First-principles data

At the DFT-HSE06 level, Ag1 Al1 Cu1 Ga1 Te4 in C2, No. 5 shows a ρ of 5.539 g/cm3, a mean NN distance of 2.632 Å, an average distance between Cu and its 4 nearest neighbours of 2.595 Å and an average distance between Ag and its 4 nearest neighbours of 2.760 Å.
According to SCAN0, ordered Mg0.75Zn0.25Se in P-43m, No. 215 has a theoretical largest spacing between adjacent energy levels near the Fermi level of 4.169 eV and a theoretical HOMO-LUMO gap of 4.169 eV.
At the DFT-r2SCAN level, Nb substituting for Ga in FeCo2Ga in Fm-3m (1 in 8) shows a substitution energy of 0.5 eV.
At the r²SCAN+SOC level, the Ge_{Sb} defect in Ru1 Sb3 Zr5 in P63/mcm, No. 193 (1 in 12) (remark: doubtful: it includes the strain energy of another functional's geometry) shows a substitution energy of -0.1 eV.
At the DFT-PBEsol level, the Ni_{Pt} defect in Ag1 Pt1 Rh1 in P4/nmm, No. 129 (25% Ni) shows a DOS within ~0.4 eV of E_F of 1.011 states/eV per atom.
At the DFT-r2SCAN level, Cd3 S5 Se1 Zn3 in P1, No. 1 shows a lattice parameter along the a axis of 3.994 Å, a lattice constant b of 6.648 Å and a c-axis length of 10.57 Å.
According to r²SCAN+D3(BJ), a sheet of VS2 in Cmce (1 layer) has a net spin moment of 0.3 Bohr magnetons per atom.
According to HISS, the (001) face of Mn1 V10 in C2/m, No. 12 (9.7 Å film) has a DOS within ~0.2 eV of E_F of 0.750 states/eV per atom.
At the DFT-r2SCAN level, Cd4 Ge1 P7 Sr6 in Cm, No. 8 (far pair) (remark: doubtful: the reference from which the result counts may be unsound) shows an energy change ΔE on forming the pair from isolated defects of 0.568 eV.
At the DFT-r2SCAN level, the (110) face of Au1 Mg1 Sr2 in P4/mmm, No. 123 (16.1 Å film) shows a DOS within ~0.2 eV of E_F of 0.773 states/eV per atom.
At the DFT-r2SCAN level, ordered Hf2Ni2AlSb0.5As0.5 in I-4, No. 82 shows a volume of 17 Å^3/atom.
As measured, Cd4 Na1 P3 (R-3m) has a band gap of 1.0 eV (nanostructure, diffuse reflectance). According to DFT-HSE06, Cd4 Na1 P3 in R-3m, No. 166 has a theoretical VBM–CBM gap of 0.7 eV.
At the PBEsol+SOC level, NiAu3 in P4/mmm shows a DOS within ~0.2 eV of E_F of 0.551 states/eV per atom.
According to r²SCAN+rVV10, a neutral W vacancy in TaW2Mo in Fm-3m (32-atom cell) has a DOS within ~0.4 eV of E_F of 0.540 states/eV per atom.
According to PET-OMat-S (machine-learned potential), the Ag_{In}[0] defect in Ag1 In2 Mg9 in P4/mmm, No. 123 (48-atom cell, from the pure elements) has a formation enthalpy of -0.1 eV.
At the DFT-r2SCAN level, the (010) face of Ni1 Pd2 Te2 in Ibam, No. 72 (11.3 Å film) shows a mean NN distance of 2.590 Å, a film thickness t from the outermost nuclear positions of 9.113 Å and a shortest interatomic distance of 2.530 Å.
According to DFT-PBEsol, the Zn_{Ni} defect (next to 11 Ni and 1 Si) in Ni8 Si1 in I4/mmm, No. 139 (1 in 24) (remark: doubtful) has a total spin moment m_s of the cell of 4.244 Bohr magnetons.
At the DFT-r2SCAN level, the (100) face of Nb1 O4 V1 in Cmm2, No. 35 (9.9 Å film) (remark: doubtful: the cell isn't fully relaxed) shows a net spin moment of 0.3 Bohr magnetons per atom.
At the HISS level, CaTi2O4 in Cmcm shows a DOS within ~0.4 eV of E_F of 0.071 states/eV per atom.
According to DFT-PBEsol, a slab cut parallel to the (100) plane of Cr1 Rh3 (about 8 Å thick, with Pt for the outermost Cr) has a workfunction of 5.3 eV.
At the optPBE-vdW level, Sn2 Zn1 in I4/mcm, No. 140 shows a DOS within ~0.4 eV of E_F of 0.442 states/eV per atom.
At the DFT-PBEsol level, ScPdAu4 in C2/m shows a lowest zone-center optical phonon frequency (negative if imaginary) of 69.50 cm^-1.
According to DFT (LDA), the (100) face of As1 S1 Zr1 in Immm, No. 71 (5.4 Å film) (remark: doubtful: it includes the strain energy of another functional's geometry) has a specific surface energy of 1.3 J/m^2.
According to DFT-r2SCAN, the Vac_{Cd}[0] defect in ordered Cd0.5Zn0.5S0.25Se0.75 in Amm2, No. 38 (32-atom cell, from the pure elements) has a formation enthalpy of 3.7 eV.